Q: What does HSE06@PBE give for tetragonal barium molybdate(VI)?
A: The calculated band-gap energy is 5.89 eV.
Measurements on BaMoO4 (I41/a) find an optical gap of 4.3 eV (scheelite, powder, solid-state synthesis at 900 C, crystallite size 154 nm, UV-Vis absorption).

Q: What does PET-OMAD-S (machine-learned potential) give for YTlTeS (space group C2/m)?
A: The arithmetic mean of the Voigt and Reuss shear moduli is 22.68 GPa, the VRH-averaged elastic modulus E is 57.09 GPa, the max. Γ phonon freq. (computed cell) is 247.4 cm⁻¹, the E_mix (ref. YTlTe2 and YTlS2, both R-3m) is 7.359 meV atom⁻¹, the ν_VRH is 0.259 and the longitudinal wave speed cL in a polycrystal is 3.248 km s⁻¹.

Task: estimate the r2SCAN+rVV10 result for monoclinic La2NiPtSi2 (space group Pc).
Answer: DOS near EF (about ±0.4 eV) 0.664 states/eV per atom and E_mix (ref. LaNiSi and LaPtSi, both I41md) -0.067 meV atom⁻¹

Q: What does DFT-r2SCAN give for trigonal Y3Zn2Ga (space group P-3m1)?
A: The ρ(300 K) is 44.6 μΩ cm.

Task: estimate the DFT-HSE06 result for cubic MgAuCuSn (space group F-43m).
Answer: lowest optical-branch frequency at the BZ center (negative for an imaginary mode) 67.51 cm⁻¹

Q: What does DFT-HSE06 give for orthorhombic TiIr (space group Cmcm)?
A: The DOS near EF (about ±0.2 eV) is 0.405 states/eV per atom, the arithmetic mean of the Voigt and Reuss shear moduli is 105.7 GPa, the VRH-averaged elastic modulus E is 278.6 GPa, the ν_VRH is 0.317, the longitudinal wave speed cL in a polycrystal is 5.407 km s⁻¹ and the transverse wave speed cT in a polycrystalline solid is 2.797 km s⁻¹.

Task: estimate the BEEF-vdW result for tetragonal La3Ga (space group I4/mmm).
Answer: ΔHf -0.25 eV per atom

Q: What does DFT-r2SCAN give for monoclinic Sc2Te3 (scandium sesquitelluride) (space group C2/c) (at 4 GPa)?
A: The DOS near EF (about ±0.2 eV) is 0.035 states/eV per atom.

Q: What does DFT-PBEsol give for L12 MnPt3 (space group Pm-3m) ((110)-plane biaxial strain: +0.8%) (remark: without LO-TO splitting)?
A: The highest Γ-point phonon frequency is 209 cm⁻¹.

Q: What does DFT-HSE06 give for orthorhombic Ba4In2AlGaO10 (space group Imm2)?
A: The calculated band-gap energy is 3.17 eV.

Q: What does BEEF-vdW give for rhombohedral Ru2Pt3 (space group R-3m) (ε_biax = +2.4% in the (0001) plane, all other strains zero)?
A: The DOS near EF (about ±0.2 eV) is 1.250 states/eV per atom, the energy difference ΔE with respect to the unstrained lattice is 30.39 meV atom⁻¹ and the average in-plane stress (tensile positive) is 12.49 GPa.

Task: estimate the r2SCAN+D4 result for monoclinic Sr3PN (space group Cm) (remark: doubtful: the cell and its end members may not have kept one structure).
Answer: E_mix (ref. Sr3N2 and Sr3P2, both C2/m) 99.51 meV atom⁻¹

Task: estimate the DFT-PBEsol result for monoclinic SiGeO4 (space group Cm).
Answer: max. Γ phonon freq. (computed cell) 1062 cm⁻¹ and E_mix (ref. SiO2 and GeO2, both I-4) 10.91 meV atom⁻¹

Q: What does OFR2 give for cubic Ta3Sb (space group Pm-3n)?
A: The V/N is 18.1 A^3/atom.
In the lab, Ta3Sb (Pm-3n) shows a volume of 18.24 Å³/atom (diffraction).

Task: estimate the MACE-MPA-0+D3(BJ) (machine-learned potential) result for trigonal CaVZnF6 (space group P312).
Answer: V/N 13.6 A^3/atom

Q: What does DFT-HSE06 give for tetragonal Rh2NiGe (space group P4/mmm)?
A: The ΔHf is -0.37 eV per atom.

Q: What does DFT-HSE06 give for trigonal InGa5N5Sb (space group P3m1)?
A: The ΔHf is -0.22 eV per atom.

Task: estimate the DFT-r2SCAN result for hexagonal W4NiGaC2 (space group P-6m2).
Answer: volumetric mass density 14.31 g/cm3, average nearest-neighbor distance 2.253 Å, a-axis length 3.060 Å, cell length c 12.71 Å and ⟨d⟩ from the W site to its 3 NNs 2.109 Å

Q: What does HSE03 give for triclinic HfAu4Zn (space group P-1)?
A: The V/N is 17.6 A^3/atom.

Q: What does SG4 give for rhombohedral BaRh2As (space group R-3m) (remark: without LO-TO splitting)?
A: The highest Γ-point phonon frequency is 230 cm⁻¹.

Q: What does DFT-HSE06 give for Ta3NbW2C3 (space group P3m1)?
A: The V/N is 13.3 A^3/atom.

Q: What does DFT (LDA) give for orthorhombic WMoIrCo (space group Pmmm)?
A: The DOS near EF (about ±0.2 eV) is 0.551 states/eV per atom and the ⟨vF⟩ is 5.911 10⁵ m/s.

Task: estimate the TASK result for orthorhombic Ti2ZnGe3 (space group Amm2) ((100)-plane biaxial strain: +2%).
Answer: calculated band-gap energy 0.00 eV

Q: What does vdW-DF3-opt1 give for tetragonal Zr2Se (space group P4/nmm)?
A: The V/N is 20.9 A^3/atom.
Experimentally, Zr2Se (Pnnm) has a volume of 19.98 Å³/atom (diffraction).

Q: What does DFT-PBEsol give for cubic ZrIrCoAl (space group F-43m) ((001)-plane biaxial strain: +2.4%) (remark: without LO-TO splitting)?
A: The highest Γ-point phonon frequency is 305 cm⁻¹.

Task: estimate the DFT-r2SCAN result for NiPt3Al8 (space group Pm-3m).
Answer: volumetric mass density 7.168 g/cm3, average nearest-neighbor distance 2.477 Å, a-axis length 5.840 Å, average bond length from Pt to its 8 closest atoms 2.556 Å and average bond length from Ni to its 8 closest atoms 2.451 Å

Q: What does HSEsol give for Co2CuAl (space group Fm-3m)?
A: The DOS near EF (about ±0.2 eV) is 0.334 states/eV per atom, the spin polarization P close to the Fermi level is -29.52 % and the maximum spin magnetic moment on a single atom is 1.830 μ_B.

Task: estimate the PET-OMAD-S (machine-learned potential) result for Zr2S (space group P63/mmc).
Answer: V/N 19.7 A^3/atom

Task: estimate the AK13 result for rhombohedral Al7NAs6 (space group R3).
Answer: calculated smallest valence-to-conduction band gap at the same k-point 2.517 eV

Task: estimate the DFT-r2SCAN result for rhombohedral Sc2In2GaN5 (space group R3m).
Answer: lowest optical-branch frequency at the BZ center (negative for an imaginary mode) 78.13 cm⁻¹ and lattice contribution to the thermal conductivity normal to the c axis at 300 K 5.503 W/(m K)

Task: estimate the PET-OMAD-S (machine-learned potential) result for In4AlPBi4 (space group I-4m2).
Answer: V/N 33.9 A^3/atom

Q: What does DFT-PBEsol give for 15R-zinc monosulfide?
A: The V/N is 19.2 A^3/atom.
As measured, it has a volume of 19.85 Å³/atom (15-layer polytype, diffraction).